Q: What does PBEsol give for inverse Heusler CoSiTi2 (fixed Ti2CoGa cell)?
A: The net moment is 0.75 μB per atom.

Task: estimate the WC result for α′-CoFe.
Answer: net moment 2.27 μB per atom
When it is measured, the saturation moment per atom is 2.42 μB (magnetization).

Q: What does vdW-DF2 give for ZrVBr6 (P-31m) (at 1.5 GPa)?
A: The net moment is 0.00 μB per atom.

Q: What does r²SCAN give for Cu4FeS4 (I-42m, #121) (+3% uniaxial deformation along [001], cell otherwise fixed)?
A: The net moment is 0.44 μB per atom.

Q: What does LDA give for CuNi (I41/amd, #141) (fixed AuCu cell)?
A: The net moment is 0.20 μB per atom.

Task: estimate the r2SCAN-L result for F2FeO2Sr2 (I4/mmm, #139).
Answer: net moment 0.52 μB per atom

Q: What does LDA give for F6NaRu (R-3, #148) (under biaxial strain of +0.5% in the (0001) plane)?
A: The net moment is 0.38 μB per atom.

Task: estimate the PBEsol result for Sc4TiNbIn6 (I4/mmm) (remark: doubtful: two programs disagree under PBEsol).
Answer: net moment 0.15 μB per atom

Q: What does BEEF-vdW give for NbReSe2Te2 (P3m1, #156)?
A: The net moment is 0.02 μB per atom.

Q: What does r2SCAN+D3(BJ)-ATM give for CsOsF6 (R-3) (+1.5% uniaxial strain along [1-100])?
A: The net moment is 0.38 μB per atom.

Q: What does r²SCAN give for D03 trimanganese silicide (-3.6% uniaxial deformation along [001], cell otherwise fixed)?
A: The net moment is 0.75 μB per atom.

Q: What does r2SCAN+D3(BJ) give for VSTe (P3m1) (on the lattice of SnSTe)?
A: The net moment is 0.39 μB per atom.

Task: estimate the PBEsol result for thallium cobalt trichloride (P63/mmc, #194) (under biaxial strain of -2.4% in the (10-10) plane).
Answer: net moment 0.59 μB per atom

Q: What does optPBE-vdW give for CoMoN2 (P63/mmc)?
A: The net moment is 0.72 μB per atom.

Task: estimate the WC result for ordered Ba0.5Sr0.5FeS3 (Fm-3m, #225).
Answer: net moment 0.67 μB per atom

Task: estimate the rVV10 result for MnPtSe4 (P-1, #2).
Answer: net moment 0.00 μB per atom

Task: estimate the PBEsol+SOC result for FeRu3 (C2/m, #12) (remark: not the ground state).
Answer: net moment 0.47 μB per atom

Task: estimate the optPBE-vdW result for CrCuTe4 (P2/m, #10).
Answer: net moment 0.44 μB per atom

Q: What does HISS give for MnO (F-43m)?
A: The net moment is 2.50 μB per atom.

Task: estimate the r²SCAN result for CoNi3 (R-3m, #166).
Answer: net moment 0.99 μB per atom
When CoNi3 (alloy, Fm-3m) is measured, the saturation moment per atom is 0.9625 μB (magnetic induction).

Task: estimate the HSE06 result for Cu2NiSiO4 (P2/m) (+0.8% uniaxial strain along [001]).
Answer: net moment 0.25 μB per atom

Task: estimate the PBEsol+SOC result for Co6GaGe4Zn (P6/mmm, #191).
Answer: net moment 0.07 μB per atom

Task: estimate the LAK result for bismuth chromite (R3c, #161).
Answer: net moment 0.00 μB per atom
When BiCrO3 (C2/c) is measured, the saturation moment per atom is 0.01 μB (in a saturating field, approximate weak net moment of antiferromagnet, below 120 K).

Q: What does LDA give for AlB2-type manganese diboride (P6/mmm, #191) ([0001], [11-20] shear strain component = +3.38%)?
A: The net moment is 0.00 μB per atom.
In the lab, unstrained MnB2 (AlB2 type, P6/mmm) shows a saturation moment per atom of 0.0633 μB.

Task: estimate the r²SCAN result for iron metagermanate (Pmma, #51).
Answer: net moment 0.80 μB per atom

Q: What does r²SCAN give for Co3Pd2 (I4/mmm, #139)?
A: The net moment is 1.28 μB per atom.

Task: estimate the HSE06 result for Al3PdTi2 (R-3m, #166).
Answer: net moment 0.43 μB per atom

Task: estimate the PBEsol result for GaNbNi2 (Fm-3m, #225) (fixed VNi2Ga cell).
Answer: net moment 0.00 μB per atom

Task: estimate the HSE06 result for MnNi2Pt (I-4m2, #119).
Answer: net moment 1.57 μB per atom

Task: estimate the AM05 result for Mg2Mn2SeTe3 (P-4m2) (remark: not the ground state).
Answer: net moment 1.25 μB per atom

Task: estimate the TASK result for Ba2FeInO6 (Fm-3m) (remark: not the ground state).
Answer: net moment 0.31 μB per atom

Task: estimate the r2SCAN+SOC result for Br6HOs (C2/m, #12) (under 4 GPa pressure).
Answer: net moment 0.00 μB per atom